Computed values

antifluorite K<sub>2</sub>S, (111) slab, t<sub>film</sub> = 17.2 Å / GGA-PBE / electron affinity 1.12 eV
scandium indium aluminum nitride (ScInAl<sub>2</sub>N<sub>4</sub>) (space group Imma), (110) slab, t<sub>film</sub> = 10.8 Å / GGA-PBEsol / electron affinity 2.89 eV
ruthenium nickel silicide (RuNiSi) (space group P-62m) / PET-OMat-S (machine-learned potential) / atomic volume 12.5 A^3/atom
Cd3S2Se (space group C2), Bi substituting for Se, 1 in 4 / PBE+D3 (remark: doubtful) / total spin moment m<sub>s</sub> of the cell 0.257 Bohr magnetons / highest spin moment of any atom 0.055 Bohr magnetons
magnesium cadmium selenide (MgCdSe<sub>2</sub>) (space group R3m), neutral selenium vacancy (next to 3 Cd and 1 Mg), 28-atom supercell, elemental reference states / PET-OMat-S (machine-learned potential) / E<sub>form</sub> 2.75 eV
Th-Ga compound ThGa (space group Pnma) / r2SCAN+rVV10 / average DOS within approximately ±0.4 eV of the Fermi level 0.805 states/eV per atom
MoWSSe<sub>3</sub> (space group P3m1), neutral selenium vacancy (site 2 of 3), 24 atoms/cell / rev-vdW-DF2 / calculated max. energy gap near E<sub>F</sub> 0.619 eV / calculated HOMO-LUMO energy gap ΔE<sub>HL</sub> 0.619 eV
hexagonal diamond Sn, arsenic on a lattice site, dopant: As, 25% / GGA-PBEsol (remark: doubtful) / average DOS within approximately ±0.4 eV of the Fermi level 0.325 states/eV per atom
calcium zinc nitride (Ca<sub>2</sub>ZnN<sub>2</sub>) (space group I4/mmm) / GGA-PBEsol / calculated E<sub>gap</sub> 0.68 eV [experiment: band gap = 1.6 eV (crystalline Ca2ZnN2, powder)]
brookite TiO<sub>2</sub> (space group Pbca), (010) slab, t<sub>film</sub> = 9.3 Å / GGA-PBE / surface energy per unit area 0.80 J/m2 [experiment: TiO2 (brookite, Pbca): mean surface energy = 1 J/m² (calorimetry)]
MoReS3Se (space group Pm), sheet, 3 layers / r2SCAN+D3(BJ) / average DOS within approximately ±0.2 eV of the Fermi level 0.504 states/eV per atom
Ti-W-Fe compound TiW<sub>3</sub>Fe<sub>8</sub> (space group P3m1) / LDA / E<sub>form</sub> -0.25 eV/atom
W<sub>2</sub>SSe<sub>3</sub> (space group P-6m2), tellurium on the selenium site (site 3 of 3), on 1 of 18 sublattice sites / PBE+D3(BJ) / substitution energy 0.88 eV
GeCSi<sub>10</sub> (space group Cm) / GGA-PBEsol (remark: doubtful: it includes the strain energy of another functional's geometry) / E<sub>form</sub> 0.10 eV/atom
potassium sodium cobalt fluoride (KNa<sub>2</sub>CoF<sub>6</sub>) (space group Fm-3m) / PBE+U / calculated E<sub>gap</sub> 0.00 eV
Sc-Zr-Ru-Ni compound ScZrRu<sub>3</sub>Ni<sub>3</sub> (space group P-4m2), iron on the ruthenium site (next to 4 Ni, 4 Ru and 4 Zr), dopant: Fe, 8.33% / GGA-PBEsol / average DOS within approximately ±0.4 eV of the Fermi level 1.047 states/eV per atom / spin polarization ratio near the Fermi energy -1.17 % / total spin moment m<sub>s</sub> of the cell 1.712 Bohr magnetons / highest spin moment of any atom 1.949 Bohr magnetons